compound; space group; theory; remark; calculated band gap [eV]; observed
Mn2ZnSb2; P42/nmc; HSE06; -; 0.82; -
Sr2SbTeI5; C2/m; HSE06; -; 1.75; -
monoclinic CsSnVSe₄; P2₁; r2SCAN+rVV10; -; 1.27; -
monoclinic Bi₂O₂(SeO₃); Cc; HSE06; -; 4.11; -
triclinic Rb₂Li₂SiO₄; P1̄; an optimally tuned hybrid with spin-orbit coupling; -; 7.48; -
orthorhombic chromium(III) arsenite (CrAsO₃); Pnma; r2SCAN; -; 1.52; -
tetragonal KAg₂PS₄; I4̄2m; HSE06; -; 2.27; optical gap = 2.92 eV (at an unstated temperature, from a Tauc plot)
NiSbS; P213; HSE06; -; 0.00; band gap = 0 eV (metallic, no gap)
orthorhombic Na₂AuAs; Cmcm; HSE06; -; 0.80; -
orthorhombic Cs₂Se₃; Cmc2₁; r2SCAN; -; 1.06; -
orthorhombic TmNiBeSi; Cmc2₁; PBE; 4f levels left out; 0.00; -
triclinic Te₂O₃F₂; P1̄; r2SCAN+D4; -; 3.87; -
layered perovskite potassium tetrafluoronickelate(II); -; PBE; -; 1.70; -
rhombohedral Mn₂TiRuO₆; R3; r2SCAN; -; 0.00; -
KTaSe3; P21/c; HSE06; -; 0.57; -
hexagonal CsCuS; P6₃/mmc; r2SCAN+rVV10; -; 0.51; -
trigonal Li₅Co₄O₉; P3̄m1; r2SCAN+U; -; 0.00; -
rhombohedral InSiTe₃; R3̄; HSE06+D3; -; 1.18; -
monoclinic WMo₃O₁₂; Pm; HSE06; -; 2.82; -
NdTl; I41/amd; PBE; 4f levels left out; 0.00; -
monoclinic Tl₃Cu₃Nb₂S₈; C2; DD-r2SCANH with spin-orbit coupling; -; 2.52; -
cubic Rb₂CeF₆; Fm3̄m; r2SCAN+U; -; 3.81; -
orthorhombic CsBi; P2₁2₁2₁; HSE06+D3; -; 0.85; -
SrMgTiO4; Pnma; r2SCAN; -; 2.54; -
K2CoCrS4; C2; r2SCAN; -; 0.11; -
trigonal Ba₃SrTa₂O₉; P321; r2SCAN; -; 4.07; -
orthorhombic CsCd₂AlTe₄; C222₁; HSE06; -; 1.66; -
rhombohedral Ag₂Bi₂SeS₃; R3̄m; HSE06; -; 1.25; -
tetragonal MnGaSi; P4/nmm; PBE; -; 0.00; -
cubic LaPtSb; F4̄3m; HSE06; -; 0.87; -
monoclinic PbTaF₇; P2₁/m; HSE06; -; 6.81; -
monoclinic ZnBePN₃; Cc; r2SCAN; -; 4.66; -